DFT results

[r2SCAN] Al2YGe2(10-12) surface (#164): surface energy per unit area = 0.72 J/m²
[r2SCAN+rVV10] CdDyCsTe3 (#63): fully quasi-harmonic mean linear thermal expansivity at room temperature computed with r2SCAN = 23.5 ppm/°C, r²SCAN fraction of the positive part of CTE(300 K) compensated by modes with γi < 0 = 0.00 %, adiabatic temperature rise per unit pressure at room temperature from dispersion-corrected r2SCAN = 16.71 K/GPa
[r2SCAN] CoFeSi (#62): spectral width of the hyperbolic region = 0.00 eV, chroma C* = 3, color coordinate L* = 75, color coordinate a* = 3, CIE 1976 colour parameter b* = 0.0, lowest principal plasma energy = 4.52 eV
[r2SCAN] Ag7Te2Br3 (Cmc21), (110) surface: surface energy per unit area = 0.17 J/m²
[the Boltzmann equation for a metal (on r2SCAN's electron-phonon coupling, with PBEsol's spin-orbit correction)] CaPtAl (Pnma): conduction-electron mean free path at room temperature calculated with r2SCAN plus any correction for spin-orbit interaction = 6.5 nm, resistivity due to phonon scattering at room temperature, calculated with the r2SCAN functional and any correction for spin-orbit interaction = 32.30 μΩ·cm, electrical resistivity of a square nanowire 8 nm wide at room temperature (r2SCAN, with any SOC correction) = 26.2 μΩ·cm, Drude relaxation time at room temperature = 12.2 fs, r2SCAN electrical resistivity anisotropy ratio (max/min, including any SOC correction) = 3.95, ρph(300 K) along the best-conducting direction (r2SCAN, SOC-corrected where applicable) = 18.00 μΩ·cm
[Boltzmann equation in r2SCAN+U, with Mn's mass set to 24.3] Mn3Mg8O11 (#166), temperature: 300, mass of: Mn, mass: 24.3 (remark: without scattering by spins): orientation-averaged phonon thermal conductivity at room temperature from the Boltzmann transport equation using r²SCAN+U and a modified mass for one element = 21.85 W m-1 K-1, largest eigenvalue of the κl tensor at room temperature (Peierls–Boltzmann equation, r2SCAN+U, mass of one species rescaled) = 22.63 W m-1 K-1, smallest principal value of the lattice thermal conductivity tensor at room temperature from the Boltzmann transport equation with r²SCAN+U and a modified mass for one element = 20.29 W m-1 K-1, r²SCAN+U Boltzmann-transport phonon thermal conductivity anisotropy factor (maximum/minimum) at room temperature with one element's atomic mass altered = 1.12, isotopically pure κ_lat at room temperature (orientational average, phonon BTE, r²SCAN+U, mass substitution on one element) = 22.99 W m-1 K-1, κ_lat(300 K) along the a axis from the BTE with r2SCAN+U force constants and mass substitution on one element = 22.63 W m-1 K-1
[Boltzmann equation in r2SCAN, with O's mass set to 175] Lu2O2(O2) (C2/m), temperature: 300, mass of: O, mass: 175.0: κl,avg (300 K, BTE, r2SCAN, mass of one element modified) = 9.01 W m-1 K-1, r2SCAN Boltzmann-transport lattice thermal conductivity κl along the best-conducting direction at room temperature after mass substitution on one element = 9.65 W m-1 K-1, lattice thermal conductivity along the least conductive direction at room temperature (BTE, r2SCAN, one element's atomic mass modified) = 8.29 W m-1 K-1, κ_lat anisotropy ratio (max/min) at room temperature from the r2SCAN phonon BTE with mass substitution on a single element = 1.16, direction-averaged κL at room temperature without isotope scattering (r2SCAN phonon BTE, modified atomic mass for one element) = 9.03 W m-1 K-1, mean phonon Γ/ω at room temperature (r2SCAN BTE, atomic mass of one species altered) = 1.09 %
[G₀W₀@r2SCAN] KMgBO3 (P213): p-type Fermi surface complexity factor Nv*K* from G0W0 = 5.5, G₀W₀ quasiparticle hole mass in the direction of smallest mass = 5.83 m₀, mh* (G0W0, heaviest direction) = 5.83 m₀, assured Fermi surface complexity factor for holes from G0W0 = 5.5, assured hole density-of-states effective mass (G0W0) = 15.23 m₀
[r2SCAN] MoZnSrF7 (#14): modulus of elasticity in shear = 15 GPa, tensile modulus = 41 GPa
[r2SCAN] Lu3Th (P63/mmc): modulus of elasticity in shear = 30 GPa, tensile modulus = 74 GPa
[r2SCAN] ZnTiNb2O8 (P2): mean atomic volume = 11.0 Å³/atom
[HSEsol] In2SrSe4 (#70): ΔEf = -1.16 eV atom⁻¹
[r2SCAN] M'-LuTaO4 (P2/c): maximum zone-center phonon frequency without the nonanalytic correction = 821 cm^-1, position of the strongest Raman peak between 700 and 1400 cm⁻¹ = 821 cm^-1, scattering efficiency S of the strongest band at Raman shifts from 700 to 1400 cm⁻¹ = 258.6 10⁻⁹ per cm and steradian, area of the most intense Raman band in the 700–1400 cm⁻¹ range as a percentage of the full-spectrum area = 33 %, combined scattering efficiency of all Raman peaks from 700 to 1400 cm⁻¹ (longitudinal optical phonons omitted) = 262.9 10⁻⁹ per cm and steradian
[r2SCAN] AlNi6Ge (#123): density = 8.53 g/cc, energy above the convex hull of competing phases = 0 meV atom⁻¹, energy of cohesion = 4.76 eV atom⁻¹, density of states at the Fermi level = 0.65 per eV per atom
[r2SCAN] SnBeCu2Te4 (#82): ΔEf = -0.24 eV atom⁻¹
[r2SCAN+rVV10] KNbSe2 (P63/mmc): net magnetization = 0.00 μB/atom
[the Boltzmann equation for a metal (on r2SCAN's electron-phonon coupling, with PBEsol's spin-orbit correction)] ThY4N5 (#87): electron mean free path at room temperature = 13.6 nm, intrinsic (phonon-limited) resistivity ρ at room temperature = 18.02 μΩ·cm, electrical resistivity of a square nanowire 8 nm wide at room temperature (r2SCAN, with any SOC correction) = 40.3 μΩ·cm, τ_Drude (300 K, r2SCAN, SOC-corrected where applicable) = 16.4 fs, r2SCAN electrical resistivity anisotropy ratio (max/min, including any SOC correction) = 1.03, ρph(300 K) along the best-conducting direction (r2SCAN, SOC-corrected where applicable) = 17.63 μΩ·cm
[HSE06] ordered In0.25Ga0.75N (#8): density of states effective mass of holes calculated with the HSE06 hybrid functional = 1.32 m₀, valence-band Nv*K* at the HSE06 level = 1.4, smallest principal hole effective mass (HSE06) = 0.53 m₀, largest principal hole effective mass (HSE06) = 2.47 m₀, smallest HSE06 direct gap between the top two valence bands near the band edge = 0.04 eV, assured hole Fermi surface complexity factor (HSE06) = 1.4
[r2SCAN] face-centered cubic Rh(100) surface: E_vac − EF = 5.10 eV; vs expt.: work function 5.3 eV (single crystal, (100) face, recommended value from a review of measurements)
[G0W0 with spin-orbit coupling] Mg2Ge3O8 (#12): calculated energy gap = 6.33 eV
[r2SCAN] Ca3B2O6 (#58), temperature: 300: κL,c(300 K) from DFT (r2SCAN) + phonon BTE = 6.26 W m-1 K-1
[r2SCAN] elpasolite InNaK2F6: calculated direct band gap = 6.44 eV
[r2SCAN+rVV10] wurtzite LiCl: ΔEf = -2.11 eV atom⁻¹; vs expt.: LiCl (Fm-3m): formation enthalpy -408.6 kJ/mol (298 K)
[r2SCAN+U] ZnNi3B4O10 (P1): net magnetization = 0.00 μB/atom
[r2SCAN] NiPd4Al (Cmmm): modulus of elasticity in shear = 61 GPa, tensile modulus = 165 GPa
[r2SCAN+U] Li4AlCr3O8 (P2/m): phonon mean free path at 50% cumulative lattice thermal conductivity at room temperature (BTE, r2SCAN+U) = 29.7 nm, four-phonon scattering fraction for heat-carrying modes at room temperature from the Boltzmann transport equation with r2SCAN+U = 11.3 %
[r2SCAN] geversite (PtSb2), (211) face: surface energy per unit area = 1.11 J/m²
[r2SCAN] full-Heusler TiFe2Si: attenuation length at a wavelength of 30.4 nm from time-dependent DFT = 9.1 nm, attenuation length at a wavelength of 58.4 nm from time-dependent DFT = 8.9 nm, reflectivity at 30.4 nm (TDDFT) = 2.15 %, reflectivity at 58.4 nm (TDDFT) = 21.5 %
[r2SCAN] ordered Ga0.25Al0.75N (#6): density = 4.03 g/cc, energy above the convex hull of competing phases = 4 meV atom⁻¹, energy of cohesion = 5.48 eV atom⁻¹
[r2SCAN+rVV10] CdI2-type SiS2 (P-3m1): density = 2.79 g/cc, energy above the convex hull of competing phases = 98 meV atom⁻¹, energy of cohesion = 4.31 eV atom⁻¹; vs expt.: SiS2 (Ibam): cohesive energy 4.21 eV per atom (heats of formation); SiS2 (orthorhombic, Ibam): density 2.02 g/cm³
[r2SCAN] ScHf3N2 (P-3m1), (0001) surface: surface energy per unit area = 2.05 J/m²
[AMSET without the carriers' screening of phonons (r2SCAN's bands fitted to HSE06's, with spin-orbit coupling)] ordered Ge0.125Si0.875 (#215): p-type Seebeck coefficient S (10¹⁹ cm⁻³, 600 K, AMSET) = 430 μV K⁻¹, inverse hole lifetime due to polar phonons in the impurity-free crystal at 600 K = 0 per ps, fraction of hole scattering due to polar phonons in the pure crystal at 600 K = 0.00 %